Calculations on Cu5Ta (P6322, hexagonal) with PET-MAD-S 1.6 (machine-learned potential) (remark: without LO-TO splitting) yield an ω_max(Γ) of 235 cm⁻¹.

Calculations on hcp Cu (P63/mmc) with DFT-r2SCAN (remark: without LO-TO splitting) yield an ω_max(Γ) of 259 cm⁻¹.

Calculations on Cu2Zn (I4/mmm, tetragonal) (+2% biaxial strain in the (001) plane, other dimensions held) with PET-MAD-S 1.6 (machine-learned potential) (remark: without LO-TO splitting) yield an ω_max(Γ) of 185 cm⁻¹.

Calculations on TiS2 (P-3m1, trigonal) with PBE+D3(BJ) (remark: without LO-TO splitting) yield an ω_max(Γ) of 384 cm⁻¹.

Calculations on CuPt-ordered InGaP2 (R3m) (-2% biaxial strain in the (0001) plane) with DFT (LDA) (remark: without LO-TO splitting) yield an ω_max(Γ) of 370 cm⁻¹. In the lab, unstrained InGaP2 (alloy, F-43m) shows a highest zone-centre phonon of 372 cm⁻¹ (infrared transmission).

With MACE-MPA-0 (machine-learned potential), we obtain for Al6NbTa (Cmmm, orthorhombic) (remark: without LO-TO splitting) an ω_max(Γ) of 376 cm⁻¹.

With PET-OMat-S+D3(BJ) (machine-learned potential), we obtain for Cd4Se3Te (P3m1, trigonal) (+3% uniaxial strain along [0001], other dimensions held) (remark: without LO-TO splitting) an ω_max(Γ) of 185 cm⁻¹.

Calculations on 2H-SiC (P63mc) (-0.5% uniaxial strain along [0001]) with DFT (LDA) (remark: without LO-TO splitting) yield an ω_max(Γ) of 855 cm⁻¹. In the lab, unstrained SiC (3-layer polytype, F-43m) shows a highest zone-centre phonon of 795 cm⁻¹ (Raman).